## fcc cobalt metal, -0.5% uniaxial deformation along [110]
optB88-vdW results
density of states within about 0.2 eV of the Fermi energy: 1.142 states/eV per atom
mean magnitude of the group velocity on the Fermi surface: 3.722 10⁵ m/s
spin polarization ratio near the Fermi energy: -72.97 %
largest atomic spin magnetic moment: 1.593 μB
experiment: Co (cubic close-packed (fcc), nanocrystalline, Fm-3m): ordered moment 1.8 μB (film, 21.6 nm, for Co, 300 K, SQUID magnetometry)

## orthorhombic Ga$_{3}$AsSb$_{2}$ [Imm2, no. 44], -0.5% uniaxial deformation along [010]
BLYP results
calculated E$_{g}$: 0.0 eV

## monoclinic InAl$_{5}$ [P2/m, no. 10], +1.2% uniaxial deformation along [001]
PBE results
mean atomic volume: 19 Å3/atom

## CdSn2O3 [P4/nmm]
rev-vdW-DF2 results
calculated E$_{g}$: 0.0 eV

## CSi2 [P3m1]
PBEsol results
mass density: 3.068 g/cm³
mean distance to the closest neighbouring atom: 1.983 Å
a-axis length: 2.819 Å
lattice constant c: 21.45 Å
average distance from the C site to its 4 nearest neighbors: 1.744 Å

## cotunnite-type calcium dihydride [Pnma, no. 62]
PBE results
remark: doubtful: it includes the strain energy of another functional's geometry
E$_{form}$: -0.6 eV atom⁻¹
experiment: formation enthalpy -181 kJ/mol

## cubic InAlO$_{3}$ [Pm$\bar{3}$m, no. 221], 2 GPa
SevenNet-0 (machine-learned potential) results
mean atomic volume: 10 Å3/atom

## hexagonal MoSeTe [P$\bar{6}$m2, no. 187], +2% (0001) biaxial strain, out-of-plane dimension fixed
rSCAN results
calculated E$_{g}$: 0.4 eV

## LiZr2NiIn [Cmmm], +0.5% biaxial strain in the (001) plane
LDA results
density of states within about 0.2 eV of the Fermi energy: 0.821 states/eV per atom
elastic strain energy: 0.234 meV atom⁻¹
average of the two in-plane principal stresses (tension taken as positive): 0.439 GPa

## trigonal ordered Mg$_{0.125}$Zn$_{0.875}$O [P3m1, no. 156]
r2SCAN results
calculated lowest direct band-gap energy E$_{dir}$: 1.411 eV

## GeBiSbTe4 [I-4m2], pressure: 1 GPa
PW91 results
calculated E$_{g}$: 0.0 eV
experiment: GeBiSbTe4 (trigonal, R-3m) at ambient pressure: band gap 0.2 eV

## monoclinic Fe$_{5}$CoNi$_{4}$ [C2/m, no. 12]
PET-OMat-S (machine-learned potential) results
K$_{0}$: 162 GPa

## monoclinic CdScS$_{2}$Cl [P2/m, no. 10]
MACE-MPA-0 (machine-learned potential) results
lowest optical-branch frequency at the BZ center (negative for an imaginary mode): -95.65 cm⁻¹

## rhombohedral HfC (hafnium(IV) carbide) [R3m, no. 160]
PBEsol results
remark: doubtful
directionally averaged hole effective mass (harmonic mean): 0.951 m0

## hexagonal WP (tungsten monophosphide) [P$\bar{6}$m2, no. 187]
r2SCAN results
a-axis length: 3.236 Å
lattice constant c: 3.193 Å
mass density: 12.32 g/cm³
mean distance to the closest neighbouring atom: 2.457 Å
minimum pair distance r$_{min}$ around W sites: 2.457 Å
experiment: WP (MnP-type, Pnma): density 12.3 g/cm³

## MoO$_{3}$ (molybdic anhydride), two-dimensional structure, uniaxial strain ε$_{yy}$ = +1%, y in-plane and ⊥ shortest lattice vector
r2SCAN results
ionization potential: 9.0 eV